PBE gives Hf substituting for Ti in ZrTi2N3 [I4/mmm] (1 in 10) an a-axis lattice constant of 3.122 Å, a cell length c of 13.21 Å, an average distance from the dopant site to its 6 nearest neighbors of 2.225 Å and a lattice volume change on a per-atom basis of 1.393 %. PBE gives θ-CuAl2 an a-axis lattice constant of 6.056 Å and a cell length c of 4.885 Å. As measured, it has a = 6.066, c = 4.874 Å (θ (tetragonal)). PBEsol gives C replacing N (site 2 of 3) in Al2Ga2N3As [Pm] (C doping level: 8.33%) an a-axis lattice constant of 5.509 Å, a cell length b of 3.274 Å, a cell length c of 5.916 Å, an average distance from the dopant site to its 4 nearest neighbors of 2.007 Å and a lattice volume change on a per-atom basis of -0.166 %. PBEsol gives N replacing O (5-fold site) in SRO [Cmcm] (N doping level: 5.56%) an a-axis lattice constant of 3.186 Å, a cell length b of 10.07 Å, a cell length c of 7.411 Å, an average distance from the dopant site to its 2 nearest neighbors of 1.838 Å and a lattice volume change on a per-atom basis of 0.528 %. PBE predicts that C replacing N (next to 2 In and 4 Sc) in ordered Sc0.8In0.2N [C2/m] (1-in-15 replacement) has an a-axis lattice constant of 10.66 Å, a cell length b of 3.231 Å, a cell length c of 7.890 Å, an average distance from the dopant site to its 6 nearest neighbors of 2.285 Å and a lattice volume change on a per-atom basis of 0.837 %. PBEsol predicts that L10 PtNi has an a-axis lattice constant of 2.682 Å, a cell length c of 3.567 Å, a theoretical density of 16.43 g/cc, an average nearest-neighbor distance of 2.603 Å and a minimum distance between any two atoms of 2.603 Å. PBEsol predicts that Al2InScO6 [P-3m1] has an a-axis lattice constant of 3.240 Å, a cell length c of 11.70 Å, a theoretical density of 4.836 g/cc, an average nearest-neighbor distance of 1.925 Å and a minimum distance between any two atoms of 1.860 Å. r²SCAN predicts that Bi replacing Li in Pt2Li [Fd-3m] (Bi doping level: 12.5%) has an a-axis lattice constant of 7.431 Å, an average distance from the dopant site to its 16 nearest neighbors of 3.173 Å and a lattice volume change on a per-atom basis of 2.085 %. PBE predicts that TaAgS3 [Cmcm] has an a-axis lattice constant of 3.393 Å, a cell length b of 14.31 Å and a cell length c of 7.780 Å. When it is measured, a = 3.376, b = 14.061, c = 7.749 Å (diffraction, on the paper's own axes). r²SCAN gives Bi replacing Si (site 1 of 3) in ordered Si0.5Ge0.125Sn0.375 [P2] (Bi doping level: 25%) an a-axis lattice constant of 6.209 Å, a cell length b of 5.851 Å, a cell length c of 6.234 Å, an average distance from the dopant site to its 4 nearest neighbors of 2.798 Å and a lattice volume change on a per-atom basis of 10.54 %. r²SCAN gives ordered SrZr0.5Ti0.5O3 [I4/m] an a-axis lattice constant of 5.642 Å, a cell length c of 8.104 Å, a theoretical density of 5.281 g/cc, an average nearest-neighbor distance of 2.107 Å and a minimum distance between any two atoms of 1.964 Å. PBEsol predicts that a slab cut parallel to the (001) plane of palladium monosilicide (slab thickness of about 12 Å) has an a-axis lattice constant of 3.451 Å, a cell length b of 5.544 Å, an average nearest-neighbor distance of 2.418 Å and a geometric thickness (center to center of the outermost atoms) of 10.97 Å.